DFT results

delta-CsPbI3 (space group Pnma) | r2SCAN-L | formation energy -1.2 eV per atom; vs experiment: formation enthalpy = -538.9 kJ/mol (solution calorimetry in DMSO)
C14 YOs2 (space group P63/mmc) | BEEF-vdW | formation energy -0.3 eV per atom; vs experiment: formation enthalpy = -74.4 kJ/mol (powder, direct synthesis calorimetry at 1473 K)
YGa (space group Cmcm) | GGA-PBE | formation energy -0.7 eV per atom; vs experiment: formation enthalpy = -140 kJ/mol (powder, high-temperature direct synthesis calorimetry)
Heusler Ni2VSn (space group Fm-3m) | MACE-MPA-0 (a learned potential that was trained on PBE), at its own relaxed structure and not DFT's (remark: in space group I4/mmm) | formation energy -0.1 eV per atom